DFT results

Compound; Symmetry; Case; Method; Result; measured
C₂Se₂Zn; No. 7; +2.4% biaxial strain in the (010) plane; PET-MAD-S 1.6 (machine-learned potential); cell volume per atom 16.3 Å³/atom; -
CoH₃Sn; No. 63; at 4 GPa; r2SCAN+rVV10; cell volume per atom 9.4 Å³/atom; -
AsGaIn₃N₃; No. 156; +1% biaxial strain in the (11-20) plane; DFT (PBEsol); "lattice constant a 3.586 Å; c-axis lattice parameter 12.43 Å; calculated density 6.447 g/cm3; average nearest-neighbor distance ⟨d_NN⟩ 2.190 Å; distance from nitrogen to the closest atom in its first coordination shell 2.099 Å; first-shell N bond distance (max.) 2.217 Å"; -
WO3; P4/nmm; -; BLYP; cell volume per atom 14.8 Å³/atom; volume 13.83 Å³/atom (diffraction)
zinc-blende InP; F-43m; +2.4% uniaxial strain along [001]; PBE+D3(BJ); "elastic strain energy 2.559 meV per atom; uniaxial normal stress (compression negative) 1.384 GPa"; -
BaCaMgO₈Si₂Sr; No. 156; +1.5% uniaxial strain along [0001]; rigid-ion Morse (force field); "elastic strain energy 1.872 meV per atom; uniaxial normal stress (compression negative) 2.979 GPa"; -
high quartz (silicon dioxide); -; +1% biaxial strain in the (10-10) plane; DFT (PBE); cell volume per atom 14.1 Å³/atom; unstrained SiO2 (P6222): volume 13.23 Å³/atom (diffraction)
spinel CoNi₂S₄; No. 227; at 12 GPa; DFT-LDA; calculated E_gap 0.00 eV; CoNi2S4 (spinel, Fd-3m) at ambient pressure: band gap 0 eV (metallic, no gap)